PBEsol predicts that ZrTaNb2N4 in Pmm2 (-1% biaxial strain in the (001) plane) has a DOS within ~0.2 eV of EF of 0.328 states/eV per atom, a total energy per atom referenced to zero strain of 4.509 meV atom⁻¹ and a direction-averaged in-plane stress σip (positive for tension) of -6.699 GPa.
PW91 predicts that Ga4AlAsSb4 in Cm (remark: doubtful: it includes the strain energy of another functional's geometry) has a formation energy per atom of -0.21 eV atom⁻¹.
rev-vdW-DF2 gives SnZnSSe in P-6m2 a mean atomic volume of 29.8 Å³/atom.
PBE+U gives Sr5Cr3O10 in I4/mmm a cell parameter a of 5.352 Å and a lattice parameter c of 17.49 Å.
PET-OMat-S (machine-learned potential) predicts that ordered Ta0.4Nb0.6N in P-6m2 (+0.8% biaxial strain in the (0001) plane) has a total energy per atom referenced to zero strain of 3.138 meV atom⁻¹ and a direction-averaged in-plane stress σip (positive for tension) of 5.657 GPa.
rev-vdW-DF2 predicts that InGa7Se4S4 in Cm (+2% uniaxial strain along [010]) has a computed band-gap energy of 0.75 eV.
LDA predicts that Sn5C3Ge2 in Imm2 has a mean atomic volume of 19.2 Å³/atom.
PBE gives ordered Al0.5In0.5N in R-3m (+0.75% uniaxial strain along [0001]) a computed smallest direct gap of 1.830 eV. When Al0.5In0.5N (alloy, wurtzite, P63mc) is measured, the optical gap is 2.56 eV (film, sputtered on sapphire, degenerate n-type 10^20-10^21 cm-3, Burstein-Moss shifted).
r2SCAN predicts that KBiGe2O6 in I-42m has a formation energy per atom of -1.57 eV atom⁻¹.
PW91 gives rock salt CaO in Fm-3m (at 0.5 GPa) (remark: without LO-TO splitting) a highest phonon wavenumber at q = 0 (without LO–TO splitting) of 265 cm⁻¹. Measurements on CaO (Fm-3m) at ambient pressure find a highest zone-centre phonon of 311 cm⁻¹.
PBE+U gives BeCoCrO4 in Pnma a net magnetic moment μ of 0.43 Bohr magnetons per atom.
PET-OMAD-S (machine-learned potential) gives NbWS4 in Cmmm a mean atomic volume of 18.8 Å³/atom.
PBE+U predicts that Ruddlesden-Popper Ca2MnO4 in I41/acd has a cell parameter a of 5.229 Å and a lattice parameter c of 24.41 Å. As measured, it has a = 5.191, c = 24.082 Å (X-ray powder diffraction).
GFN1-xTB (tight binding) gives hexagonal-diamond Ge (+3.6% biaxial strain in the (0001) plane, other dimensions held) (remark: without LO-TO splitting) a highest phonon wavenumber at q = 0 (without LO–TO splitting) of 200 cm⁻¹. In experiments on unstrained Ge (4-layer polytype, P63/mmc), the highest zone-centre phonon is 299 cm⁻¹ (powder, Raman).
PBE gives CsCl-type CsAu in Pm-3m (-1% uniaxial strain along [110]) a static dielectric constant ε0 of 10.2.
LDA predicts that BiGaN2 in P3m1 (on the lattice of InGaN2) has a DOS within ~0.2 eV of EF of 0.129 states/eV per atom.
PBEsol gives Hf2ZrTiO8 in Pmm2 (at 1.5 GPa) a distance from O to its farthest first-shell neighbor of 2.582 Å and a ΔV/V0 of -0.836 %.
PET-OMat-S (machine-learned potential) gives RbZn4As3 in P4/mmm (+1.5% biaxial strain in the (001) plane) a min. optical phonon freq. at Γ (imag. as negative) of 37.68 cm⁻¹.
PBEsol predicts that InIO3 in P63 has a formation energy per atom of -0.51 eV atom⁻¹.
PBE gives β-MoGe2 a DOS within ~0.2 eV of EF of 0.255 states/eV per atom and an avg. Fermi velocity vF of 3.863 10⁵ m/s.
PBE predicts that Ge4WSiO8 in P2/m (remark: doubtful: it includes the strain energy of another functional's geometry) has a formation energy per atom of -1.52 eV atom⁻¹.
LDA predicts that Ca2BiTaO6 in P4/mmm has a ρ_calc of 6.540 g/cm3, a mean distance to the closest neighbouring atom of 2.199 Å, a cell parameter a of 4.160 Å, a lattice parameter c of 8.305 Å and a mean distance between the calcium site and the 12 closest atoms of 2.941 Å.
RPBE gives SiC in P-6m2 a DOS within ~0.2 eV of EF of 0.288 states/eV per atom, an avg. Fermi velocity vF of 10.79 10⁵ m/s and an energy difference ΔE with respect to the P3m1 phase of 1298 meV atom⁻¹.
PBE predicts that MoAsBr in P-6m2 has a DOS within ~0.2 eV of EF of 0.938 states/eV per atom.